Cd₈Mg [I4/mmm]
functional: PET-OMAD-S (machine-learned potential)
volume: 20.7 Å³ per atom

4Hb-TaSe2 [P63/mmc], -1.2% biaxial strain in the (10-10) plane
functional: r²SCAN+D3(BJ)
lattice constant c: 24.91 Å
density: 8.736 g/cm³
mean distance to the nearest neighbour: 2.584 Å
shortest distance from Se to its first shell of neighbours: 2.582 Å
longest distance from Se to its first shell of neighbours: 2.598 Å
strain normal to the (10-10) plane: 0.413 %
experiment: unstrained TaSe2 (2H, P63/mmc): density = 8.66 g/cm³; unstrained TaSe2 (P63/mmc): a = 3.455, c = 25.149 Å (diffraction)

AgNaKRbF₆ [F4̄3m]
functional: SevenNet-0 (machine-learned potential)
shear modulus (Hill average): 14.39 GPa
Young's modulus (Hill average): 37.35 GPa
elastic constant C11: 55.19 GPa
elastic constant C12: 18.54 GPa
elastic constant C44: 12.24 GPa
Poisson's ratio (Hill average): 0.298

MnScAsO [P4/nmm], spins 90° spiral
functional: HSE06 hybrid DFT
remark: doubtful
net moment: 0.00 μB per atom

BiSb3Te3 [R-3m]
functional: r²SCAN+D3(BJ)
lattice constant a: 4.335 Å
lattice constant c: 84.77 Å
density: 6.913 g/cm³
mean distance to the nearest neighbour: 3.017 Å

Al₂LuYO₆ [P4/mmm]
functional: HSE06 hybrid DFT
theoretical band gap: 4.52 eV

Co₂Sb₃ [R3̄c]
functional: PET-OMat-S (machine-learned potential)
shear modulus (Hill average): 42.83 GPa
Young's modulus (Hill average): 111.9 GPa
elastic constant C11: 148.4 GPa
elastic constant C12: 77.25 GPa
elastic constant C13: 72.86 GPa
elastic constant C33: 129.0 GPa

Sc₂Y₂O [P4/mmm], at 6 GPa
functional: r2SCAN meta-GGA
density of states within about 0.2 eV of the Fermi level: 0.965 states/eV per atom

Cr₄YCa₃O₁₂ [Pm]
functional: PBE+U
energy of formation: -2.77 eV per atom

In₂CuAgS₄ [I4̄2m]
functional: N12
theoretical band gap: 0.36 eV

Li₆PO₅I [F4̄3m]
functional: GW (G₀W₀@HSE06)
theoretical band gap: 8.38 eV

ThCr2Ge2 [I4/mmm]
functional: r2SCAN meta-GGA
net moment: 0.00 μB per atom

Sn₄Ag₃MgBa₂ [P4̄m2]
functional: PET-OMat-S (machine-learned potential)
lowest optical phonon at the zone centre (negative if imaginary): 36.76 cm⁻¹

InAg₃ [I4/mmm], +1.6% uniaxial strain along [001], other dimensions held
functional: r2SCAN meta-GGA
mean distance to the nearest neighbour: 2.977 Å
shortest distance from In to its first shell of neighbours: 2.977 Å
longest distance from In to its first shell of neighbours: 2.978 Å

NiZr₂S₄ [Cm]
functional: BEEF-vdW
volume: 19.7 Å³ per atom

AgMnTe2 [R3m]
functional: OFR2
remark: not the ground state
net moment: 1.00 μB per atom

Li₂GeS₃ [Imm2]
functional: HSE06 hybrid DFT
onset of strong absorption (10 per μm): 4.372 eV
reflectance at 589 nm: 15.81 %
refractive index at 589 nm: 2.320
extinction coefficient at 589 nm: 0.000
refractive index at 193 nm: 2.455
extinction coefficient at 193 nm: 1.144

Zr₂₇O₄₉ [P3m1], -0.8% biaxial strain in the (11-20) plane
functional: DFT (PBEsol)
energy relative to the unstrained cell: 1.607 meV/atom
mean in-plane stress, positive in tension: -2.831 GPa

FeKO₃ [Pm3̄m], spins up-up-down
functional: r2SCAN meta-GGA
net moment: 0.39 μB per atom

Mn₂CaP₂ [I4/mmm], -1% biaxial strain in the (001) plane
functional: DFT-LDA
density of states within about 0.2 eV of the Fermi level: 0.778 states/eV per atom
spin polarisation near the Fermi level: -28.49 %
largest spin moment on one atom: 0.951 μB
experiment: unstrained Mn2CaP2 (P-3m1): ordered moment = 4.2 μB (single crystal, for Mn, 6 K, single-crystal neutron diffraction)

Nb₃B₄ [Immm], -1% biaxial strain in the (100) plane
functional: DFT-LDA
density of states within about 0.2 eV of the Fermi level: 0.277 states/eV per atom
energy relative to the unstrained cell: 4.185 meV/atom
mean in-plane stress, positive in tension: -6.815 GPa

CIN [Pmmn]
functional: SevenNet-l3i5+D3(BJ) (machine-learned potential)
remark: doubtful: it relaxed to a cell whose proportions differ from the given one's by over 8%
shear modulus (Hill average): 9.89 GPa
Young's modulus (Hill average): 25.94 GPa
Poisson's ratio (Hill average): 0.311

C₂₂H₁₀Cl₄N₂ [P1̄], at 3 GPa
functional: DFT-LDA
remark: doubtful
hole mass (harmonic mean over directions): 1.800 m_e

alpha-SnO, -1.2% uniaxial strain along [110]
functional: r²SCAN+D3(BJ)
mean transverse strain: 0.216 %